Calculated properties

Hf2GaC in R-3m, -1.5% uniaxial strain along [11-20] by r2SCAN (remark: without LO-TO splitting) -> top zone-centre optical mode 609 1/cm
Sc2HfN3 in Immm by HSE06 (remark: without LO-TO splitting) -> top zone-centre optical mode 583 1/cm
Ti3TaO in Pm-3m by PBEsol (remark: without LO-TO splitting) -> top zone-centre optical mode 561 1/cm
CaAg in Cmcm by PBEsol (remark: without LO-TO splitting) -> top zone-centre optical mode 180 1/cm
ZnHg2SSe2 in Cmc21 by Stillinger-Weber (force field) (remark: without LO-TO splitting) -> top zone-centre optical mode 431 1/cm
Ca3LaFe4C4 in I4mm, -1% biaxial strain in the (100) plane by PBEsol (remark: without LO-TO splitting) -> top zone-centre optical mode 631 1/cm
MoGeO2 in C2/m, (010) in-plane biaxial strain of -2% by LDA (remark: without LO-TO splitting) -> top zone-centre optical mode 637 1/cm
Ca4PbTe5 in I4/mmm by r2SCAN (remark: without LO-TO splitting) -> top zone-centre optical mode 187 1/cm
ordered SnS0.4Te0.6 in Cm, +2% biaxial strain in (001), no Poisson relaxation by SevenNet-0 (machine-learned potential) (remark: doubtful: it relaxed to a cell whose proportions differ from the given one's by over 8%; without LO-TO splitting) -> top zone-centre optical mode 168 1/cm
HfIrRh2 in P4/mmm by PBEsol (remark: without LO-TO splitting) -> top zone-centre optical mode 209 1/cm
PbSi3Ge4 in R3m by PBEsol (remark: without LO-TO splitting) -> top zone-centre optical mode 378 1/cm
α-PbO2-type titanium(IV) oxide, (001) in-plane biaxial strain of -1% by r2SCAN (remark: without LO-TO splitting) -> top zone-centre optical mode 835 1/cm [experiment: unstrained TiO2 (P42/mnm): highest zone-centre phonon = 828 cm⁻¹ (300 K, polarised Raman)]
Ti4Co3Cu in Pmmm, under +1.5% shear between [100] and [010] by PET-OMat-S (machine-learned potential) (remark: without LO-TO splitting) -> top zone-centre optical mode 293 1/cm
In2Ga2PAs3 in R3m, +2% biaxial strain in the (10-10) plane by PBEsol (remark: without LO-TO splitting) -> top zone-centre optical mode 307 1/cm
CaYAgSSe2 in Cmcm by PET-MAD-S 1.6+D3(BJ) (machine-learned potential) (remark: without LO-TO splitting) -> top zone-centre optical mode 253 1/cm
Nb4CN3 in P2/m by MACE-MPA-0 (machine-learned potential) (remark: without LO-TO splitting) -> top zone-centre optical mode 587 1/cm